Calculated properties

crystal & space group & case & functional & remark & result & measured \\
\hline
tetragonal Nb$_4$BSi & P4/mcc & tungsten on the niobium site (W$_{Nb}$), 1 out of 16 & r²SCAN & - & a-axis length 5.970 Å; c lattice constant 5.009 Å; atomic volume change ΔΩ/Ω$_0$ -0.777 % & - \\
tetragonal WO$_3$ & P$\bar{4}$2$_1$m & - & r²SCAN & - & a-axis length 7.565 Å; c lattice constant 3.899 Å & - \\
perovskite SnBaO$_3$ & - & germanium on the tin site (Ge$_{Sn}$), 1 out of 8 & r²SCAN & - & a-axis length 4.105 Å; mean distance between the dopant and its 6 nearest neighbours 1.961 Å; atomic volume change ΔΩ/Ω$_0$ -1.906 % & - \\
cubic Bi$_2$Pt$_3$Se$_2$ & I2$_1$3 & tellurium on the selenium site (Te$_{Se}$), 1 out of 8 & r²SCAN & - & a-axis length 8.632 Å; mean distance between the dopant and its 3 nearest neighbours 2.592 Å; atomic volume change ΔΩ/Ω$_0$ 0.848 % & - \\
hP12-WB$_2$ & - & - & r²SCAN & - & a-axis length 3.013 Å; c lattice constant 13.95 Å & a = 2.986, c = 13.887 Å (polycrystal, Guinier X-ray powder diffraction) \\
trigonal Zn$_2$AuY$_3$ & P$\bar{3}$m1 & silver on the gold site (Ag$_{Au}$), 1 out of 6 & r²SCAN & - & a-axis length 5.053 Å; c lattice constant 6.195 Å; mean distance between the dopant and its 8 nearest neighbours 3.119 Å; atomic volume change ΔΩ/Ω$_0$ 0.234 % & - \\
rhombohedral Al$_4$C$_3$ & - & manganese on the aluminum site (Mn$_{Al}$) (site 2 of 2), 1 out of 16 & r²SCAN & - & a-axis length 3.346 Å; c lattice constant 24.89 Å; mean distance between the dopant and its 4 nearest neighbours 2.159 Å; atomic volume change ΔΩ/Ω$_0$ 0.580 % & - \\
monoclinic Mo$_3$NbTi$_2$ & C2 & - & r²SCAN & - & a-axis length 4.383 Å; cell length b 13.82 Å; c lattice constant 3.206 Å & - \\
monoclinic CdCu$_2$SiS$_3$Te & Cm & phosphorus on the sulfur site (P$_{S}$) (site 1 of 2), 1 out of 12 & r²SCAN & - & a-axis length 8.024 Å; cell length b 7.876 Å; c lattice constant 6.601 Å; mean distance between the dopant and its 4 nearest neighbours 2.281 Å; atomic volume change ΔΩ/Ω$_0$ 0.243 % & - \\
tetragonal SnIrBaGe & P4/nmm & platinum on the iridium site (Pt$_{Ir}$), 1 out of 8 & r²SCAN & - & a-axis length 4.214 Å; c lattice constant 12.17 Å; mean distance between the dopant and its 4 nearest neighbours 2.512 Å; atomic volume change ΔΩ/Ω$_0$ -0.124 % & - \\
rhombohedral Mg$_2$TeCl$_2$ & R$\bar{3}$m & antimony on the tellurium site (Sb$_{Te}$), 14.3% Sb doping & r²SCAN+D3(BJ) & - & a-axis length 3.881 Å; c lattice constant 27.48 Å; mean distance between the dopant and its 6 nearest neighbours 2.850 Å; atomic volume change ΔΩ/Ω$_0$ -0.463 % & - \\
A15 RhNb$_3$ & - & - & r²SCAN & - & a-axis length 5.149 Å & a = 5.132 Å \\
rhombohedral Ti$_2$Se$_3$ & R$\bar{3}$c & - & r²SCAN & - & a-axis length 6.397 Å; c lattice constant 17.55 Å; crystallographic density D$_x$ 5.327 g/cm³; mean nearest-neighbor separation 2.550 Å; min. internuclear distance 2.550 Å & - \\
rhombohedral MoTa$_7$ & R$\bar{3}$m & - & r²SCAN & - & a-axis length 4.632 Å; c lattice constant 22.84 Å & - \\
orthorhombic TiNaCsO$_3$ & Cmcm & - & HSE & - & a-axis length 6.012 Å; cell length b 11.36 Å; c lattice constant 5.606 Å & a = 6.014 Å (powder, Guinier-Simon X-ray diffraction, on the paper's own axes) \\
monoclinic ZnCu$_2$Sr$_2$ & C2/m & - & r²SCAN & - & a-axis length 7.405 Å; cell length b 9.538 Å; c lattice constant 4.278 Å & - \\
Ta5Ru6Ni & Immm & - & r²SCAN & - & a-axis length 4.292 Å; cell length b 6.617 Å; c lattice constant 12.85 Å; crystallographic density D$_x$ 14.29 g/cm³; mean nearest-neighbor separation 2.637 Å; min. internuclear distance 2.589 Å & - \\
hexagonal SnIn & P$\bar{6}$m2 & lead on the indium site (Pb$_{In}$), 1 out of 18 & r²SCAN & doubtful: the k-mesh, or the interpolation on it, may be too coarse & a-axis length 3.275 Å; c lattice constant 5.787 Å & - \\
CsCl-type InPd & - & - & r²SCAN & - & a-axis length 3.267 Å & a = 3.243 Å \\
hexagonal Sn$_2$Ni$_4$YLa & P$\bar{6}$m2 & copper on the nickel site (Cu$_{Ni}$) (next to 1 La, 4 Ni, 3 Sn and 3 Y), 1 out of 16 & GGA-PBEsol & - & a-axis length 4.350 Å; c lattice constant 8.862 Å; mean distance between the dopant and its 11 nearest neighbours 2.837 Å; atomic volume change ΔΩ/Ω$_0$ 0.291 % & - \\
Sc4Hf3ZrN8 & R-3m & C substituting for N (next to 2 Hf, 3 Sc and 1 Zr), 1 in 16 & r²SCAN & - & a-axis length 6.403 Å; c lattice constant 15.68 Å; mean distance between the dopant and its 6 nearest neighbours 2.257 Å; atomic volume change ΔΩ/Ω$_0$ 0.645 % & - \\
hexagonal Cu$_2$Ti & P6/mmm & zirconium on the titanium site (Zr$_{Ti}$), 1 out of 9 & r²SCAN & - & a-axis length 4.235 Å; c lattice constant 2.547 Å; mean distance between the dopant and its 14 nearest neighbours 2.759 Å; atomic volume change ΔΩ/Ω$_0$ 1.786 % & - \\
Cu2HgSnSeTe3 & Cm & S substituting for Se, 1 in 4 & r²SCAN & - & a-axis length 8.684 Å; cell length b 8.697 Å; c lattice constant 7.422 Å; mean distance between the dopant and its 4 nearest neighbours 2.440 Å; atomic volume change ΔΩ/Ω$_0$ -0.855 % & - \\
Co3Ni3Cu4 & P3m1 & Zn substituting for Ni (next to 6 Co and 6 Ni), 16.7% Zn & r²SCAN & - & a-axis length 2.492 Å; c lattice constant 20.57 Å; mean distance between the dopant and its 12 nearest neighbours 2.546 Å; atomic volume change ΔΩ/Ω$_0$ 1.323 % & - \\